{"compound": "rhombohedral Ru4GeSi3", "space_group": "R3", "method": "SevenNet-0 (machine-learned potential)", "elastic constant C44 [GPa]": 33.48}
{"compound": "hexagonal SnGe2C", "space_group": "P-6m2", "method": "PW91", "elastic constant C44 [GPa]": 42.75}
{"compound": "tetragonal GaAlN2", "space_group": "P4/mmm", "system": "in the unit cell of ScGaN2", "method": "PBEsol", "elastic constant C44 [GPa]": 199.6}
{"compound": "rhombohedral GaBAsSb", "space_group": "R3m", "method": "MACE-MPA-0 (machine-learned potential)", "elastic constant C44 [GPa]": 2.92, "Hill-averaged Poisson ratio": 0.407}
{"compound": "cubic Sb2Sn2O7", "space_group": "Fd-3m", "method": "PBEsol", "elastic constant C44 [GPa]": 69.52, "Hill-averaged Poisson ratio": 0.308, "longitudinal sound speed in the polycrystalline material [km/s]": 6.280, "aggregate shear-wave velocity VS [km/s]": 3.309, "Debye characteristic temperature from elastic data [K]": 465.9}
{"compound": "tetragonal AlZn2CuSe4", "space_group": "I-42m", "method": "PET-OMat-S (machine-learned potential)", "elastic constant C44 [GPa]": 39.09, "Hill-averaged Poisson ratio": 0.293, "longitudinal sound speed in the polycrystalline material [km/s]": 4.484, "aggregate shear-wave velocity VS [km/s]": 2.426, "Debye characteristic temperature from elastic data [K]": 283.9}
{"compound": "rhombohedral ZrHf4C4N", "space_group": "R3m", "method": "MACE-MPA-0 (machine-learned potential)", "elastic constant C44 [GPa]": 197.9, "Hill-averaged Poisson ratio": 0.218, "longitudinal sound speed in the polycrystalline material [km/s]": 6.831, "aggregate shear-wave velocity VS [km/s]": 4.101, "Debye characteristic temperature from elastic data [K]": 582.3}
{"compound": "rhombohedral Ni2PtCo2", "space_group": "R3m", "method": "EAM (force field)", "elastic constant C44 [GPa]": 56.55}
{"compound": "trigonal AlGa3In2Sb6", "space_group": "P3m1", "method": "PET-MAD-S 1.6 (machine-learned potential)", "elastic constant C44 [GPa]": 20.36}
{"compound": "hexagonal AlGaIn2Se6", "space_group": "P-6m2", "method": "PBEsol", "remark": "doubtful", "elastic constant C44 [GPa]": 29.60, "Hill-averaged Poisson ratio": 0.362, "longitudinal sound speed in the polycrystalline material [km/s]": 4.080, "aggregate shear-wave velocity VS [km/s]": 1.899, "Debye characteristic temperature from elastic data [K]": 219.8}
{"compound": "rhombohedral ZrZnO3", "space_group": "R3c", "method": "rigid-ion Morse (force field)", "elastic constant C44 [GPa]": 111.5, "Hill-averaged Poisson ratio": 0.268, "longitudinal sound speed in the polycrystalline material [km/s]": 7.282, "aggregate shear-wave velocity VS [km/s]": 4.098, "Debye characteristic temperature from elastic data [K]": 600.7}
{"compound": "rhombohedral Ga4In3Sb7", "space_group": "R3m", "method": "PET-OMAD-S (machine-learned potential)", "elastic constant C44 [GPa]": 19.83}
{"compound": "Hg4SeTe3", "space_group": "R3m", "method": "Stillinger-Weber (force field)", "elastic constant C44 [GPa]": 13.72, "Hill-averaged Poisson ratio": 0.346, "longitudinal sound speed in the polycrystalline material [km/s]": 2.819, "aggregate shear-wave velocity VS [km/s]": 1.368, "Debye characteristic temperature from elastic data [K]": 143.8}
{"compound": "trigonal HgPbS2", "space_group": "P3m1", "method": "WC", "elastic constant C44 [GPa]": -32.00}
{"compound": "nantokite (CuCl)", "method": "LDA", "elastic constant C44 [GPa]": 14.00, "Hill-averaged Poisson ratio": 0.456, "longitudinal sound speed in the polycrystalline material [km/s]": 4.439, "aggregate shear-wave velocity VS [km/s]": 1.258, "Debye characteristic temperature from elastic data [K]": 163.4, "observed": "C44 = 14.5 GPa (sphalerite, 300 K), Poisson's ratio = 0.396 (zincblende, Hill average from single-crystal stiffnesses, ultrasonic pulse), longitudinal speed of sound = 3.512 km/s (zincblende, Hill average from single-crystal stiffnesses, ultrasonic pulse), transverse speed of sound = 1.456 km/s (zincblende, Hill average from single-crystal stiffnesses, ultrasonic pulse), Debye temperature = 240 K (sphalerite, 300 K)"}
{"compound": "rhombohedral InSbSe3", "space_group": "R3m", "method": "PET-OMAD-S+D3(BJ) (machine-learned potential)", "elastic constant C44 [GPa]": 21.71, "Hill-averaged Poisson ratio": 0.311}
{"compound": "rhombohedral ZrHfAl4C5", "space_group": "R3m", "method": "PET-MAD-S 1.6 (machine-learned potential)", "elastic constant C44 [GPa]": 136.1}
{"compound": "trigonal SnSi4C5", "space_group": "P3m1", "method": "SevenNet-l3i5 (machine-learned potential)", "elastic constant C44 [GPa]": 94.97}
{"compound": "rhombohedral SnGe3Te4", "space_group": "R-3m", "method": "PBEsol", "elastic constant C44 [GPa]": 62.06, "Hill-averaged Poisson ratio": 0.204, "longitudinal sound speed in the polycrystalline material [km/s]": 4.034, "aggregate shear-wave velocity VS [km/s]": 2.459, "Debye characteristic temperature from elastic data [K]": 269.5, "observed": "Ge0.75Sn0.25Te (alloy, R3m): longitudinal speed of sound = 3 km/s (resonant ultrasound spectroscopy), transverse speed of sound = 1.6 km/s (resonant ultrasound spectroscopy); SnGe3Te4 (alloy, R3m): Poisson's ratio = 0.29 (resonant ultrasound spectroscopy at room temperature)"}
{"compound": "rhombohedral PdCo3Si4", "space_group": "R3", "method": "GFN1-xTB (tight binding)", "elastic constant C44 [GPa]": 59.43, "Hill-averaged Poisson ratio": 0.349, "longitudinal sound speed in the polycrystalline material [km/s]": 5.942, "aggregate shear-wave velocity VS [km/s]": 2.864, "Debye characteristic temperature from elastic data [K]": 415.4}
{"compound": "tetragonal AgRuNb2", "space_group": "P4/mmm", "method": "MACE-MPA-0 (machine-learned potential)", "elastic constant C44 [GPa]": 67.68, "Hill-averaged Poisson ratio": 0.331, "longitudinal sound speed in the polycrystalline material [km/s]": 4.776, "aggregate shear-wave velocity VS [km/s]": 2.400, "Debye characteristic temperature from elastic data [K]": 311.4}
{"compound": "WSiAs", "space_group": "P4/nmm", "method": "PET-OMAD-S (machine-learned potential)", "elastic constant C44 [GPa]": 102.1, "Hill-averaged Poisson ratio": 0.315, "longitudinal sound speed in the polycrystalline material [km/s]": 5.150, "aggregate shear-wave velocity VS [km/s]": 2.678, "Debye characteristic temperature from elastic data [K]": 360.8}
{"compound": "beta-Si3N4", "space_group": "P63/m", "method": "PET-OMat-S (machine-learned potential)", "elastic constant C44 [GPa]": 95.12, "Hill-averaged Poisson ratio": 0.282, "empirically estimated Vickers hardness [GPa]": 17.79, "longitudinal sound speed in the polycrystalline material [km/s]": 11.13, "aggregate shear-wave velocity VS [km/s]": 6.130, "Debye characteristic temperature from elastic data [K]": 925.4, "observed": "C44 = 108 GPa (β, single crystal), Poisson's ratio = 0.26 (ceramic, hot-pressed, 0% open porosity), Knoop hardness = 17.2 GPa (ceramic, hot-pressed, 100 g load), longitudinal speed of sound = 10600 m/s (β, ceramic, sintered, acicular grains in fine-grained matrix); Si3N4 (phase not stated): transverse speed of sound = 6204 m/s (ceramic), Debye temperature = 1150 K"}
{"compound": "tetragonal CSi3", "space_group": "P-4m2", "method": "PET-MAD-S 1.6 (machine-learned potential)", "elastic constant C44 [GPa]": 112.6, "Hill-averaged Poisson ratio": 0.243, "empirically estimated Vickers hardness [GPa]": 11.85, "longitudinal sound speed in the polycrystalline material [km/s]": 9.154, "aggregate shear-wave velocity VS [km/s]": 5.335, "Debye characteristic temperature from elastic data [K]": 722.6}